[MACE-MPA-0 (machine-learned potential)] LiMgPdPb (F-43m): aggregate compressional wave velocity V_P = 3.372 km s⁻¹, transverse wave speed c_T in a polycrystalline solid = 1.779 km s⁻¹, Debye characteristic temperature from elastic data = 224.5 K
[r2SCAN+D3(BJ)] C3H5N3O4 (Cc): cell volume per atom = 9.1 A^3/atom; vs experiment: volume 9.47 Å³/atom (173 K, diffraction)
[GFN1-xTB (tight binding)] Sn3Ge7Si2 (Cm), biaxial ε_∥ = -2%, (010) plane: strain energy per atom = 6.655 meV atom⁻¹, average in-plane stress (tensile positive) = -1.842 GPa
[evGW0@r2SCAN] CaLa2SnO6 (R-3): theoretical E_g = 6.64 eV
[HSEsol] Pb5Si10C (P3m1): theoretical E_g = 0.00 eV
[PBE0-1/3] Na3Mn2BiO6 (C2/m), at 5 GPa: theoretical E_g = 3.72 eV
[AM05] LiAgIn2Se4 (I-4): effective mass of electrons = 0.13 m_e
[PBEsol] La4Au3Pb (Pmm2): min. optical phonon freq. at Γ (imag. as negative) = 21.58 cm^-1
[PET-OMat-S (machine-learned potential)] Ga4AlN2As3 (R3m): formation energy per atom = -0.19 eV per atom
[SevenNet-0 (machine-learned potential)] Nb2CoCuAl4 (R-3m): min. optical phonon freq. at Γ (imag. as negative) = -29.54 cm^-1
[WC] SnHg2ZnTe4 (R3m) (remark: doubtful: it includes the strain energy of another functional's geometry): formation energy per atom = -0.12 eV per atom
[HSE06] Ag2HgSnSe2Te2 (C2): cell volume per atom = 31.0 A^3/atom